DFT results

With PET-OMat-S (machine-learned potential), we obtain for cubic NiCo3 in Pm-3m, No. 221 a bulk modulus B of 178 GPa.

Calculations on orthorhombic La3Si2N3O4 in Immm, No. 71 with PET-OMAD-S (machine-learned potential) yield a cell volume per atom of 11.9 Å³ per atom.

Calculations on monoclinic BaCaGa2Bi2 in P2/m, No. 10 with DFT-PBEsol yield an a of 4.545 Å, a unit cell dimension b of 4.451 Å, a lattice parameter c of 9.004 Å, a density ρ of 6.704 g/cc, an average nearest-neighbor distance of 2.881 Å and a lattice parameter β (conventional cell) of 92.01 °.

With MS2, we obtain for trigonal WZrS3Se in P3m1, No. 156 (at 4 GPa) a density of states N(E) averaged over approximately EF ± 0.2 eV of 0.265 states/eV per atom.

With DFT (LDA), we obtain for rhombohedral AgCrSSe in R3m, No. 160 a highest spin magnetic moment among all atomic sites of 3.182 μ_B.

With DFT-PBEsol, we obtain for orthorhombic tin monoxide (SnO) in Pmn21, No. 31 (remark: doubtful: it includes the strain energy of another functional's geometry) a ΔE relative to P4/nmm of 94.71 meV/atom.

With DFT (LDA), we obtain for hexagonal indium monotelluride (InTe) in P63/mmc, No. 194 (in the InSe lattice) a bulk modulus B of 67 GPa. Experimentally, InTe (I4/mcm) has a bulk modulus of 28.7 GPa (high-pressure diffraction).

With DFT (r2SCAN), we obtain for Zr5C3Si2 in C2/m (at 3 GPa) a density of states N(E) averaged over approximately EF ± 0.2 eV of 0.303 states/eV per atom.

Calculations on orthorhombic ZrTaSiGe in Pmmm, No. 47 (at 12 GPa) with DFT-PBE yield a cell volume per atom of 16.3 Å³ per atom.

With DFT (r2SCAN), we obtain for rhombohedral GaAl6As5Sb2 in R3m, No. 160 a calculated minimum direct band gap of 0.508 eV.

Calculations on rhombohedral Zr2Ti2VN5 in R-3m, No. 166 with r2SCAN+rVV10 yield a calculated Eg of 0.00 eV.

Calculations on monoclinic ordered Sn0.75Ge0.25O2 in C2/m, No. 12 (uniaxially strained by -1.5% along [100]) with rigid-ion Morse (force field) yield a strain energy Es of 1.609 meV/atom and a uniaxial stress (tension positive) of -3.039 GPa.

With DFT-PBEsol, we obtain for W2MoSi6 in C222 (+2.4% biaxial strain in the (100) plane) a calculated Eg of 0.00 eV.

With DFT-PBEsol, we obtain for orthorhombic Sc6GaN7 in Immm, No. 71 ((001) biaxial strain, ε∥ = +1%, ε⊥ = 0) an average nearest-neighbor distance of 2.219 Å, a distance from gallium to the closest atom in its first coordination shell of 2.185 Å and a maximum distance from Ga to its first-shell neighbors of 2.256 Å.

Calculations on trigonal Ge2Sc2Te5 in P-3m1, No. 164 with HSE03 yield a calculated minimum direct band gap of 0.940 eV.

Calculations on monoclinic PtCuAl2 in P2/m, No. 10 with MACE-MPA-0 (machine-learned potential) yield a cell volume per atom of 14.3 Å³ per atom.

With MACE-MPA-0 (machine-learned potential), we obtain for tetragonal TiCo2Ga in P4/mmm, No. 123 a ΔEf of -0.43 eV per atom. Measurements on TiCo2Ga (Fm-3m) find a formation enthalpy of -216.8 kJ/mol (powder, 298 K, high-temperature direct synthesis calorimetry).

With DFT-PBEsol, we obtain for rhombohedral Au6CdZrSe6 in R3, No. 146 ((0001) biaxial strain, ε∥ = +1.5%, ε⊥ = 0) an average nearest-neighbor distance of 2.519 Å, a distance from cadmium to the closest atom in its first coordination shell of 2.636 Å and a maximum distance from Cd to its first-shell neighbors of 2.636 Å.

Calculations on GaAl3Sb4 in P-4m2 (at 2 GPa) with DFT (LDA) yield a cell volume per atom of 27.6 Å³ per atom.

Calculations on Ge2As2Te5 in P-3m1 (-0.75% uniaxial strain along [11-20]) with rev-vdW-DF2 yield a calculated Eg of 0.24 eV.

With DFT-PBE, we obtain for KLiPbN2 in P-4m2 (remark: without LO-TO splitting) a top zone-centre optical mode of 444 cm^-1.

Calculations on tetragonal magnesium hexafluorosilicate (MgSiF6) in P4/mmm, No. 123 with rev-vdW-DF2 (remark: doubtful) yield a lattice parameter c of 7.847 Å.

Calculations on tetragonal Sr2Ti2Sb2OF2 in I4/mmm, No. 139 with PET-OMat-S (machine-learned potential) yield a cell volume per atom of 20.2 Å³ per atom.

Calculations on orthorhombic ordered MoS0.5Se1.5 in Imm2, No. 44 ((010)-plane biaxial strain: +1%) with DFT (LDA) yield a hole effective mass (harmonic mean over directions) of 0.766 mₑ, a strain energy Es of 2.977 meV/atom and a mean in-plane stress σ∥ (positive = tensile) of 2.429 GPa.